[GGA-PBEsol] tin cadmium hafnium oxide (SnCd3Hf4O12) in Im-3: density = 8.929 g/cm^3, mean NN distance = 2.137 Å, lattice parameter a = 7.972 Å, mean Cd-site bond distance (CN = 4) = 2.249 Å
[GGA-PBEsol] FeSi-type ruthenium monosilicide in P213, -2.25% biaxial strain in the (001) plane: volume = 13 Å3/atom
[PBE+D3] cadmium magnesium tin oxide (CdMgSn2O6) in R3: average electron effective mass = 0.22 m_0
[GGA-PBEsol] GaInNAs in Cm: volume = 20 Å3/atom
[HSEsol] GaP in P-6m2: calculated electronic band gap = 0.0 eV; vs expt.: GaP (phase not stated): band gap 2.26 eV (near room temperature)
[PBE+D3(BJ)] copper indium bromide (CuInBr4) in C2/m, on the lattice of CuGaBr4: mean NN distance = 2.634 Å, mean In-site bond distance (CN = 6) = 2.692 Å
[WC] hcp Co in P63/mmc, +1.6% biaxial strain in the (0001) plane, other dimensions held: magnetic moment = 1.6 Bohr magnetons per atom; vs expt.: unstrained Co (P63/mmc): saturation moment per atom 1.72 μB (single crystal, Magnetization curves down to 2.4 K)
[GGA-PBEsol] MnFeNi6 intermetallic in P4/mmm, +1% biaxial strain in the (001) plane, other dimensions held: magnetic moment = 1.2 Bohr magnetons per atom
[PET-OMat-S (machine-learned potential)] FeCo2Au4 intermetallic in R-3m (remark: without LO-TO splitting): highest optical phonon frequency at Γ = 215 cm-1
[HSE] ordered W0.5Mo0.5Se2, 2D form, on the lattice of WMoS4: conduction band minimum below the vacuum level = 3.5 eV
[GGA-PBEsol] B1 scandium nitride (remark: doubtful): volume = 11 Å3/atom; vs expt.: volume 10.94 Å³/atom (diffraction)
[GGA-PBEsol] Pt10Zn3Sn3 in Amm2, +1.2% biaxial strain in the (100) plane: volume = 16 Å3/atom
[PBE+D3] LiAuO in I4/mmm: min. optical phonon freq. at Γ (imag. as negative) = 45.03 cm-1
[GGA-PBE] Zn2Sc2O5 in P63/mmc, -2.25% biaxial strain in the (11-20) plane: strain along the (11-20) plane normal = 2.314 %
[GGA-PBE] magnesium orthogermanate in P-3m1 (remark: doubtful): harmonic mean of the directional hole effective masses = 4.615 m_0
[r²SCAN] cubic GeTiO3: volume = 11 Å3/atom
[GGA-PBE] Sr2NbTiO6 in I4/m: min. optical phonon freq. at Γ (imag. as negative) = 27.58 cm-1
[r²SCAN] ordered Ta0.25Nb0.75C in C2/m, at 1.5 GPa: volume = 11 Å3/atom
[LDA] spinel V3O4, +2.4% biaxial strain in the (001) plane: DOS within ~0.4 eV of E_F = 1.019 states/eV per atom, spin polarisation near the Fermi level = 31.61 %, largest local magnetic moment (spin contribution) = 1.472 μ_B
[PW91] perovskite cesium cadmium fluoride, -2.4% biaxial strain in the (001) plane: average electron effective mass = 0.41 m_0
[LDA] scandium zinc tin oxide (Sc2ZnSnO6) in P-6m2: calculated direct band gap = 0.590 eV
[r²SCAN+rVV10] Pb2SnTiO6 in P4/mmm: volume = 13 Å3/atom
[GGA-PBE] MgHgSeTe in R3m: formation enthalpy = -0.6 eV/atom
[GGA-PBE] rock-salt TiN in Fm-3m: DOS within ~0.2 eV of E_F = 0.405 states/eV per atom, mean Fermi velocity ⟨v_F⟩ = 7.291 10⁵ m/s